DFT results

Measurements on CdCu2SiS4 (Pmn21) find a volume of 19.24 Å³/atom (diffraction). r2SCANh predicts that CdCu2SiS4 (I-42m) has an average volume per atom of 19.1 Å3/atom.